Crystal  Space group  Case  Method  Remark  Theoretical band gap [eV]  experimental value
Cs4HfTiCl12  R-3m  at 8 GPa  r2SCAN  -  2.7  -
BaRhAgAs2  I-4m2  -1.5% (001) biaxial strain  PBEsol  -  0.0  -
α-MnSO4  -  +1.5% (100) biaxial strain  LAK  -  3.1  -
tetragonal Ruddlesden-Popper Sr3Hf2O7  I4/mmm  -  rev-vdW-DF2  -  3.6  -
Sb2O2ClBr  -  two-dimensional crystal, uniaxially strained in-plane by +2.4%, normal to a shortest lattice vector  LDA  -  1.6  -
3R-MoS2  -  uniaxial strain ε = +1.6% along [11-20]  non-SCC DFTB+LJ (tight binding)  -  1.6  -
WMnFe4  P63mc  -  PBEsol  -  0.0  -
rutile SnO2  P42/mnm  -  mBJ  -  2.5  band gap 3.6 eV (n-type)
InGaPAs  R3m  -  HSE06  -  0.7  -
YSc4GaN6  P4mm  at 6 GPa  PBE  doubtful: so small a gap may close between the k-points  0.0  -
TiHfCN  R3m  -  LAK  -  0.0  -
B2 TiCu  Pm-3m  started as CsCl type  PBEsol  -  0.0  -
HfZrTi2O8  C222  -1% (100) biaxial strain  GLLB-SC  -  4.4  -
B20 NiSi  P213  uniaxial strain ε = +2.4% along [111]  PBE  -  0.0  unstrained NiSi (Pnma): band gap 0 eV (a metal, no gap)
InGaTe2  R3m  -  PBE  doubtful: the gap is so narrow that the bands may be crossed or inverted  0.1  -
tausonite (SrTiO3)  -  lattice fixed to that of CaTiO3  GW (G0W0@PBEsol)  -  3.5  unstrained SrTiO3 (cubic perovskite, Pm-3m): band gap 3.2 eV
Zn3O4  Fd-3m  lattice fixed to that of Ni3O4  PBEsol  -  0.0  -
TiSiO4  P2  +3.6% (001) biaxial strain, out-of-plane dimension fixed  PBE  -  3.5  -
WIr3O8  C2/m  +1.5% (100) biaxial strain, out-of-plane dimension fixed  PBEsol  -  0.0  -
Ba2SnTiO6  Amm2  +1% (001) biaxial strain  HSE06  -  3.6  -
BaSrHfTiO6  Pmmm  uniaxial strain ε = -2% along [001]  AM05+U  -  2.5  -
SnGe2TeS2Se3  -  sheet, on the lattice of SnPt2TeS2Se3  PBEsol  -  0.0  -
Al5P4As  I-4  -  HSE06@PBE  -  2.2  -
Ba2TiRuO6  Fm-3m  started as I4/m  PBE  -  0.0  -
cubic perovskite LaAlO3  -  uniaxial strain ε = -0.8% along [111]  HSE06@PBE  -  5.1  unstrained LaAlO3 (perovskite, R-3c): band gap 5.6 eV
Ga4P2AsSb  R3m  on the lattice of In4P2AsSb  r2SCAN0  -  0.0  -
K2O6IBr  Cm  -  HSE06@PBE  -  3.4  -
In5AlP2Sb4  P3m1  -  HSEsol  -  0.0  -
SrPbO3  Pm-3m  -  HSE06  -  0.0  SrPbO3 (Pnma): band gap 1.76 eV (optical)
AlGaAs2  Pm  -  PBE  -  0.9  -
GeSi3  P21/m  at p = 1.5 GPa  PBEsol  -  0.2  -
Hf5SiN8  I-4  -  HSE06@PBE  -  2.7  -